Zr₂AuAs₄ [P-4m2, tetragonal] by hybrid DFT (HSE06) => atomic volume 19.4 Å³/atom
AgZn₂InSe₄ [I-42m, tetragonal], -4.5% biaxial strain in the (001) plane by AM05 => atomic volume 24.7 Å³/atom
W [Ibam] by DFT (r2SCAN) => atomic volume 16.3 Å³/atom [lab value: W (Im-3m): volume = 15.85 Å³/atom (diffraction)]
In₂AlBAs₄ [Amm2, orthorhombic] by DFT-LDA => atomic volume 22.3 Å³/atom